DFT results

We ran DFT (PBEsol) on AlN (temperature: 300, grain: 20) and found that its lattice thermal conductivity along the most conductive direction at 300 K from the Boltzmann transport equation with PBEsol is 325.29 W m⁻¹ K⁻¹, its directionally averaged isotopically pure lattice thermal conductivity κ_lat at 300 K from the Boltzmann transport equation with the PBEsol functional is 313.23 W m⁻¹ K⁻¹, its proportion of heat-carrying phonon scattering caused by 4-phonon interactions at 300 K (Peierls-Boltzmann equation, DFT-PBEsol) is 2.6 %, its Λ_50 (PBEsol phonon BTE, 300 K) is 262.4 nm, its a-axis lattice thermal conductivity at 300 K (BTE, PBEsol) is 325.29 W m⁻¹ K⁻¹ and its lattice thermal conductivity along the b axis at 300 K from the Boltzmann transport equation with PBEsol is 325.29 W m⁻¹ K⁻¹. Experiment gives it a thermal conductivity of 285 W/(m K) (295 K).
We ran r2SCAN+rVV10 on the (010) face of Ga₃AsS₃ in Cm, No. 8 and found that its ionization energy is 5.91 eV.
We ran r2SCAN meta-GGA on SrMgZnTeO6 in P-3 and found that its shear modulus is 51 GPa and its Young's modulus (Y) is 131 GPa.
We ran r2SCAN meta-GGA on Al2TaO4N in Pnma and found that its static ε_r is 13.4.